Computed values

Q: What does r2SCAN give for Cu4In8La (space group I4/mmm)?
A: The dNN(Cu–In) is 2.81 Å and the dNN(La–In) is 3.28 Å.

Q: What does r²SCAN+rVV10 give for C3H10I3NO3Pb (space group C2)?
A: The cell volume per atom is 15 Å³/atom.
Experimentally, it has a volume of 15.68 Å³/atom (293 K, diffraction).

Q: What does r2SCAN give for BiPd2Sc5 (space group I4/mcm)?
A: The Sc 3d partial density of states at the Fermi level per eV per Sc atom is 0.80, the Pd 4d partial density of states at the Fermi level per eV per Pd atom is 0.085, the Bi 6s partial density of states at the Fermi level per eV per Bi atom is 0.010 and the Bi 6p partial density of states at the Fermi level per eV per Bi atom is 0.092.

Q: What does r2SCAN give for NiTi5Zn4 (space group P4/mmm)?
A: The spectral reflectance R(λ) at 450 nm is 51 %, the spectral reflectance R(λ) at 550 nm is 49 %, the spectral reflectance R(λ) at 633 nm is 50 % and the spectral reflectance R(λ) at 650 nm is 50 %.